At the r2SCAN+D3(BJ) level, Ta2CSeTe in Cm shows an a-axis lattice constant of 5.823 Å, a unit-cell edge length b of 3.361 Å, a c-axis lattice parameter of 9.325 Å, a crystallographic density Dx of 10.56 g cm⁻³, a mean NN distance of 2.426 Å and an average distance from Te to its 3 nearest neighbors of 2.823 Å. According to r2SCAN, SnGeSi in P-3m1 (+3% isotropic strain within the (0001) plane) has an a-axis lattice constant of 4.285 Å, a c-axis lattice parameter of 10.14 Å, a crystallographic density Dx of 4.521 g cm⁻³, a mean NN distance of 2.482 Å, a d_min(Si–first shell) of 2.404 Å and a longest Si–neighbour distance in the first coordination sphere of 2.562 Å. At the r2SCAN level, Pt2AgCu5 in P4/mmm shows an a-axis lattice constant of 3.857 Å, a c-axis lattice parameter of 7.096 Å, a crystallographic density Dx of 12.83 g cm⁻³ and a mean NN distance of 2.600 Å. At the r2SCAN level, Zn4InGaO7 in P63/mmc (-1.2% isotropic strain within the (0001) plane) shows an a-axis lattice constant of 3.240 Å, a c-axis lattice parameter of 33.18 Å, a crystallographic density Dx of 6.146 g cm⁻³, a mean NN distance of 1.967 Å, a d_min(Zn–first shell) of 1.958 Å and a longest Zn–neighbour distance in the first coordination sphere of 1.977 Å. As measured, unstrained Zn4InGaO7 (P63/mmc) has a = 3.285, c = 32.906 Å (single crystal, single-crystal XRD).